Simulation summary

When LaNi2Ga3 (P6/mmm) is calculated with DFT-r2SCAN, the atomic volume is 16.5 Å3/atom.
We ran DFT-r2SCAN on the lithium silver telluride Li3AgTe2 (Ibam) and found that its atomic volume is 23.3 Å3/atom.
We ran DFT-r2SCAN on As6GeO25Si4 (R-3) and found that its atomic volume is 13.5 Å3/atom.
When intermetallic La3Rh4Cu4 (Immm) is calculated with DFT-r2SCAN, the atomic volume is 18.6 Å3/atom.
We ran DFT-r2SCAN on CO4Zn2 (Pnma) and found that its atomic volume is 9.4 Å3/atom.
We ran HSE06+D3 on lead fluoroiodide (P4/nmm) and found that its atomic volume is 25.3 Å3/atom. Experimentally, it has a volume of 26.33 Å³/atom (293 K, diffraction).
We ran r²SCAN+rVV10 on indium(I) chloride (Fm-3m) and found that its atomic volume is 31.5 Å3/atom. When InCl (P213) is measured, the volume is 29.56 Å³/atom (diffraction).
We ran DFT-r2SCAN on As2O7Si (P6_3/m) and found that its atomic volume is 12.8 Å3/atom.
We ran DFT-r2SCAN on N12OP6Sr4 (I-43m) and found that its atomic volume is 14.3 Å3/atom.
We ran DFT-PBE on Ca2Ir2Ge (Immm) and found that its atomic volume is 20.8 Å3/atom.
We ran DFT-r2SCAN on the zinc rhodium fluoride ZnRhF5 (C2/c) and found that its atomic volume is 12.2 Å3/atom.
When the cesium iridium platinum antimonide CsIrPtSb2 (I-4m2) is calculated with r²SCAN+rVV10, the atomic volume is 27.2 Å3/atom.
When intermetallic ThUNi2Sn2 (P-4m2) is calculated with DFT-r2SCAN, the atomic volume is 22.7 Å3/atom.
We ran r²SCAN+rVV10 on orthorhombic germanium monoselenide and found that its atomic volume is 23.6 Å3/atom. Experiment gives it a volume of 22.91 Å³/atom (diffraction).
We ran DFT-r2SCAN on BaC2O6Zn (R-3) and found that its atomic volume is 12.4 Å3/atom.
When the sodium indium sulfide NaInS2 (R-3m) is calculated with DFT-r2SCAN, the atomic volume is 20.9 Å3/atom. As measured, it has a volume of 20.76 Å³/atom (diffraction).
When Zn(OH)F (Pnma) is calculated with r²SCAN+rVV10, the atomic volume is 9.2 Å3/atom. Experimentally, it has a volume of 9.38 Å³/atom (diffraction).
We ran DFT-r2SCAN on the scandium rhodium phosphide ScRhP (P-62m) and found that its atomic volume is 15.1 Å3/atom.
When Re2Al2Si (I4mm) (no spin) is calculated with DFT-r2SCAN, the atomic volume is 13.7 Å3/atom.
When the sodium terbium chloride Na3TbCl6 (P-3c1) is calculated with r²SCAN+rVV10, the atomic volume is 25.3 Å3/atom.
We ran DFT-r2SCAN on intermetallic LaIrAgSn2 (P4/nmm) and found that its atomic volume is 23.3 Å3/atom.
When dibarium nitride (R-3m) (no spin) is calculated with DFT-r2SCAN, the atomic volume is 35.6 Å3/atom. Experimentally, Ba2N (R-3m) has a volume of 35.03 Å³/atom (293 K, diffraction).
We ran DFT-r2SCAN on rhombohedral lanthanum tungsten nitride and found that its atomic volume is 13.0 Å3/atom.
We ran DFT-r2SCAN on intermetallic Cs2Pt3CdTl4 (R-3m) and found that its atomic volume is 30.4 Å3/atom.